Simulation summary

compound; symmetry; case; expt.; functional; remark; result
TaNb4C5; R-3m; +2.25% shear strain between [11-20] and [0001]; -; PET-OMat-S (machine-learned potential); -; "strain energy E_s 3.482 meV per atom; shear stress component 4.357 GPa"
CsCl-type CsBr; Pm-3m; at 4 GPa; -; PBE+D3(BJ); -; m_e* 0.49 m₀
ordered Hf1.5Zr1.5O; C2; biaxial ε_∥ = -1%, (001) plane; -; DFT (PBE); -; volume per atom 17.6 Å³/atom
ScAlP2; R-3m; lattice parameters set to ScAlAs2 values; -; LDA (VWN); -; "average DOS within approximately ±0.2 eV of the Fermi level 0.158 states/eV per atom; Fermi velocity averaged over the Fermi surface 4.073 10⁵ m/s"
HfOS; P213; -; -; DFT-LDA; -; volume per atom 14.4 Å³/atom
NbTiN2; P-6; lattice parameters set to NbRuN2 values; -; DFT (PBEsol); -; calculated band-gap energy 0.00 eV
AsPN2F4; Cm; -; -; PET-MAD-S 1.6+D3(BJ) (machine-learned potential); without LO-TO splitting; highest-frequency Γ mode without LO–TO splitting 1222 1/cm
TiNbO4; I-4m2; -; -; r2SCAN meta-GGA; -; volume per atom 12.4 Å³/atom
WSe2; Pa-3; -; WSe2 (P63/mmc): bulk modulus 72 GPa; rev-vdW-DF2; -; K_0 129 GPa
HfSSe; P3m1; -1.5% uniaxial strain along [0001]; -; PBE+D3(BJ); -; volume per atom 22.6 Å³/atom
InGaAlP3; Imm2; -; -; DFT (PBEsol); -; "D_calc 3.851 g/cc; nearest-neighbor distance averaged over all atoms 2.398 Å; cell parameter a 3.948 Å; b lattice parameter 3.956 Å; cell parameter along the c axis 16.81 Å; avg. NN distance at the P site (4 neighbors) 2.424 Å"
Ag2Se; Fm-3m; -; Ag2Se (P212121): volume 19.80 Å³/atom (diffraction); PET-OMat-S (machine-learned potential); -; volume per atom 22.3 Å³/atom